Q: What does PBEsol give for CuAl7 [Fm-3m] (lattice fixed to that of AgAl7)?
A: The phonon-limited resistivity at 300 K is 8.3 μΩ cm.

Q: What does LDA give for zinc diarsenide [Pna21]?
A: The volume is 22.5 Å³/atom.
When ZnAs2 (P21/c) is measured, the volume is 23.29 Å³/atom (diffraction).

Q: What does PBEsol give for BaAgInSn2 [Imm2]?
A: The phonon-limited resistivity at 300 K is 29.7 μΩ cm.

Task: estimate the PBEsol result for Pt4Zn6LiAu [I4/mmm].
Answer: elastic constant C33 175.7 GPa, elastic constant C44 78.02 GPa, Poisson's ratio (Hill average) 0.330, longitudinal speed of sound in a polycrystal 4.129 km/s, transverse speed of sound in a polycrystal 2.081 km/s and elastic Debye temperature 287.6 K

Q: What does rVV10 give for HfPbSe3Te [P3m1]?
A: The volume is 28.7 Å³/atom.

Q: What does r²SCAN give for Mg3HgTe4 [Pm]?
A: The energy of formation is -0.84 eV/atom.

Task: estimate the HSE06 result for AgCd2GaTe4 [Pmn21].
Answer: calculated smallest direct gap 1.422 eV and hole mass (harmonic mean over directions) 0.269 m_e

Task: estimate the optB86b-vdW result for Sr4SnTe5 [I4/mmm] (remark: doubtful: it includes the strain energy of another functional's geometry).
Answer: energy of formation -1.49 eV/atom

Task: estimate the r²SCAN result for ZrNb2TaS8 [P3m1] (remark: doubtful: it includes the strain energy of another functional's geometry).
Answer: energy of formation -1.29 eV/atom

Task: estimate the r²SCAN result for GaAl2N3 [Imm2] (at 6 GPa).
Answer: lattice constant a 3.093 Å, lattice constant b 9.278 Å, lattice constant c 4.369 Å, density 4.389 g/cm³, mean distance to the nearest neighbour 1.879 Å and shortest distance from N to its first shell of neighbours 1.867 Å

Q: What does PBEsol+DMFT give for TaRuN2 [Pmm2]?
A: The largest lasting moment of a d shell in the paramagnet is 0.126 μB, the largest instantaneous moment of a d shell is 1.559 μB and the mass enhancement of the quasiparticles is 1.175.

Q: What does r²SCAN give for ordered ScHf0.5Zr0.5NO2 [C2]?
A: The volume is 12.4 Å³/atom.

Q: What does TPSSh give for half-Heusler NaZnSb [F-43m]?
A: The calculated band gap is 0.68 eV.

Task: estimate the PBEsol result for MgTiIrPt [I-4m2].
Answer: elastic Debye temperature 363.3 K

Q: What does Stillinger-Weber (force field) give for Cd2HgSTe2 [I-4m2]?
A: The elastic constant C44 is 25.60 GPa, the Poisson's ratio (Hill average) is 0.302, the longitudinal speed of sound in a polycrystal is 3.421 km/s, the transverse speed of sound in a polycrystal is 1.823 km/s and the elastic Debye temperature is 193.8 K.

Q: What does r²SCAN give for CaHfV2O8 [I-4m2]?
A: The density is 4.982 g/cm³, the mean distance to the nearest neighbour is 1.794 Å, the lattice constant a is 6.985 Å, the lattice constant c is 6.128 Å and the mean distance from the Hf site to its 8 nearest neighbours is 2.223 Å.